Ti3Nb2N5 [R-3m] was studied in PET-OMat-S (machine-learned potential), where its E_f equals -1.44 eV/atom. S (sulfur) [Pbam] was studied in PBE (remark: doubtful), where its unit-cell edge length a equals 4.734 Å. CdAuP3 [C2/m] (-3% isotropic strain within the (010) plane) was studied in WC, where its cell volume per atom equals 19.2 Å3/atom. Within PBE+D3(BJ), AlB7N8 [Pmm2] (at p = 3 GPa) is found to have an electron effective mass m* of 0.52 m₀. Within PET-OMat-S (machine-learned potential), HfZrTi2O8 [C222] is found to have a cell volume per atom of 13.0 Å3/atom. MoSTe [R3m] (+2.4% isotropic strain within the (0001) plane) was studied in PET-OMat-S+D3(BJ) (machine-learned potential), where its cell volume per atom equals 20.8 Å3/atom. La2TiO5 [Pnma] (+2.4% uniaxial strain along [100]) was studied in r²SCAN, where its d_max from Ti to its first coordination shell equals 2.022 Å and its avg. transverse strain εT equals -0.783 %. HfW2TiO8 [Pmmm] (-1.6% biaxial strain in the (010) plane) was studied in r²SCAN, where its calculated bandgap energy equals 0.00 eV. MnFe3Ni12 [P4/mmm] (-1.6% biaxial strain in the (001) plane) was studied in SevenNet-0 (machine-learned potential), where its E(ε) − E(0) equals 3.026 meV/atom and its avg. in-plane stress (+ = tension) equals -2.783 GPa. SrSc2Si2 [P4mm] was studied in PET-OMAD-S+D3(BJ) (machine-learned potential), where its wavenumber of the lowest-lying optical phonon at the Brillouin zone centre (negative if imaginary) equals 79.69 cm^-1. YTiSi [P4/nmm] was studied in PBEsol, where its cell volume per atom equals 20.0 Å3/atom. Within PBEsol, ordered Sn0.1Si0.4Ge0.5 [R3m] (-2% isotropic strain within the (0001) plane) is found to have a strain along the (0001) plane normal of 0.984 %. face-centered cubic iridium (at p = 4.5 GPa) was studied in GFN1-xTB (tight binding), where its cell volume per atom equals 14.9 Å3/atom. As measured, Ir (Fm-3m) at ambient pressure has a volume of 14.15 Å³/atom (diffraction). MoSi2-type OsAl2 (-1.6% isotropic strain within the (001) plane) was studied in PBE+SOC, where its calculated Eg (direct) equals 1.253 eV. WC-type niobium nitride (at p = 12 GPa) was studied in PBE, where its electronic density of states near the Fermi level (within about 0.2 eV) equals 0.114 states/eV per atom. Be3Ti [R-3m] (+2.4% strain along [11-20], no Poisson relaxation) was studied in PBEsol, where its magnetization M equals 0.18 μ_B/atom.